Simulation summary

LaAgTe2 (space group R-3m) | DFT-HSE06 | calculated band gap 2.22 eV
Ti2Si2O7 (space group P-1) | r²SCAN+U | magnetic moment 0.00 μB/atom
Re2Ta3C (space group P4_132), (210)-oriented surface | DFT-r2SCAN | surface energy 3.11 J/m2
BiAl4Sb3 (space group P-43m), (210)-oriented surface | r²SCAN+rVV10 | surface energy 0.90 J/m2
TaWB2 (space group Amm2) | DFT-r2SCAN | bulk modulus 330 GPa [expt.: Ta0.5W0.5B (alloy, Cmcm): bulk modulus = 337 GPa (radial X-ray diffraction in a diamond-anvil cell)]
β-silicon carbide, interstitial hydrogen | the study of a defect in HSE06 (with r²SCAN's lattice and size correction) | defect's donor level by HSE06, below the conduction-band bottom 0.46 eV | defect's acceptor level by HSE06, above the valence-band top 1.77 eV | defect's deepest level by HSE06, from the nearer band edge 0.46 eV | formation energy of interstitial H⁺ at the valence-band top, from H2 gas, by HSE06 1.29 eV
NiNdGe3 (space group I4mm), (112)-oriented surface, no spin | DFT-r2SCAN | surface energy 0.87 J/m2
Ta2HfO7 (space group Pnna), interstitial helium | DFT-r2SCAN | binding energy of one added He atom -0.91 eV | volume that one added He atom takes up 6.5 Å³ | change of the cell's net moment with one He atom added 0.00 μB
IrHfSc2 (space group Cmcm), compare: mixture | DFT (LDA) | volume in LDA 19.48 Å³ per atom | formation energy in LDA -0.530 eV per atom
Ga4W (space group Im-3m), (111)-oriented surface | DFT-r2SCAN | work function 4.37 eV
Ru4WSc3 (space group P4/mmm), (101)-oriented surface | DFT-r2SCAN | work function 3.65 eV
Nb3HfSe2 (space group Cm) | DFT-r2SCAN | bulk modulus 93 GPa
Ir5FeCa2B2 (space group P4/mbm) | DFT-r2SCAN | formation energy -0.48 eV/atom
Al3NbO4(PO4)2 (space group P-1) | DFT-r2SCAN | volume 11.3 Å³/atom
cubic lead titanate (space group Pm-3m), (310)-oriented surface | DFT-r2SCAN | surface energy 0.91 J/m2
manganese molybdate (MnMoO4) (space group R-3), (0001)-oriented surface | HSE06, as a correction to r²SCAN+U+rVV10 | ionisation energy by HSE06 8.44 eV | electron affinity by HSE06 at the most stable face 4.98 eV
Sr3Y8PdF32 (space group Cm) | DFT-r2SCAN | formation energy -4.18 eV/atom
lanthanum dysprosium oxide (LaDyO3) (space group Pnma), (110)-oriented surface | DFT-r2SCAN | surface energy 1.32 J/m2
cubic perovskite strontium germanate | DFT-HSE06 | calculated band gap 1.97 eV [expt.: band gap = 2.7 eV (cubic perovskite)]
gallium vanadate (GaVO4) (space group P3_121) | r²SCAN+U | density 3.31 g/cm³ | energy above competing phases 20 meV/atom
WTi7C8 (space group P4_332) | DFT-r2SCAN | magnetic moment 0.00 μB/atom
Mo2HoSbO9 (space group C2/c) | DFT-HSE06 (remark: 4f levels left out) | calculated band gap 4.21 eV
melilite-type strontium magnesium disilicate | r²SCAN+rVV10 | formation energy -3.29 eV/atom [expt.: formation enthalpy = -3.3309 eV/atom (298 K)]
NaBC (space group Cmce), interstitial hydrogen | the study of a defect (r²SCAN, against HSE06's band edges) | defect's formation energy in mid-gap, under the growth that favours it 1.41 eV
ZrHf2GeO8 (space group I-42m) | DFT-r2SCAN | formation energy -3.29 eV/atom
B2 MgDy, (100)-oriented surface | DFT-r2SCAN | surface energy 1.03 J/m2
K2SnAs2O8 (space group P-3) | DFT-r2SCAN | formation energy -1.74 eV/atom
Ni5GeSb (space group Cmcm) | DFT-r2SCAN (remark: the magnetic order is undecided) | largest atomic moment 0.40 μB | magnetisation 0.08 T | size of the spin polarisation at Fermi level 53 % | lead of parallel spins over the best other order 0.0 meV per magnetic atom
RbSc4S6 (space group P2/m) | DFT-r2SCAN | bulk modulus 43 GPa
Al4Ni3Mn (space group R-3m) | DFT-r2SCAN | formation energy -0.54 eV/atom
Al2RbCs2AsSe3 (space group P2_12_12_1) | r²SCAN+rVV10 | magnetic moment 0.00 μB/atom
Gd8PbO13 (space group P2_1/m) | DFT-r2SCAN | largest atomic moment 6.84 μB | magnetisation 0.00 T | lead of parallel spins over the best other order -4.2 meV per magnetic atom